Calculated properties

We ran OFR2 on ScPt2Ag (space group I4/mmm) and found that its DOS near E_F (about ±0.4 eV) is 0.351 states/eV per atom. We ran HSE06 on CuAgScY (space group P4mm) and found that its DOS near E_F (about ±0.4 eV) is 0.584 states/eV per atom. We ran LDA on Pb substituting for Co in C15 TiCo2 (space group Fd-3m) (1 in 16) and found that its DOS near E_F (about ±0.4 eV) is 1.557 states/eV per atom, its M_tot per cell is 0.005 μ_B and its largest on-site spin moment is 0.001 μ_B. When the N_B defect in ZnRh5Sc2B2 (space group P4/mbm) (1/8 substitution) is calculated with SOGGA11, the DOS near E_F (about ±0.4 eV) is 0.361 states/eV per atom. In the lab, Fe2Lu (Fd-3m) shows an ordered moment of 1.7 μB (for Fe, by neutron diffraction). When Fe2Lu (space group P6_3/mmc) is calculated with GGA-PBEsol, the DOS near E_F (about ±0.4 eV) is 1.020 states/eV per atom, the spin polarisation near the Fermi level is -1.94 % and the largest on-site spin moment is 1.585 μ_B. We ran r²SCAN on AlRh2Mg (space group P4/mmm) and found that its DOS near E_F (about ±0.4 eV) is 0.290 states/eV per atom. When Ta5Nb3N6 (space group C2/m) is calculated with TM, the DOS near E_F (about ±0.4 eV) is 0.351 states/eV per atom. When VZr6Te2 (space group P-62m) is calculated with r2SCAN+SOC, the DOS near E_F (about ±0.4 eV) is 0.830 states/eV per atom. When a neutral Sn interstitial in ZrTaSn2S8 (space group P2/m) (24-atom cell) is calculated with rVV10, the DOS near E_F (about ±0.4 eV) is 0.346 states/eV per atom. We ran r²SCAN on Ca4Al3Si (space group Pmm2) and found that its DOS near E_F (about ±0.4 eV) is 0.513 states/eV per atom. We ran rev-vdW-DF2 on the neutral Sn_Ni defect in Sn2Ni (space group Fm-3m) (calculated in a cell of 24 atoms) (remark: doubtful) and found that its DOS near E_F (about ±0.4 eV) is 0.487 states/eV per atom. When the neutral v_N defect in RuBa3N3 (space group P6_3/m) (calculated in a cell of 28 atoms) is calculated with r²SCAN, the DOS near E_F (about ±0.4 eV) is 0.633 states/eV per atom.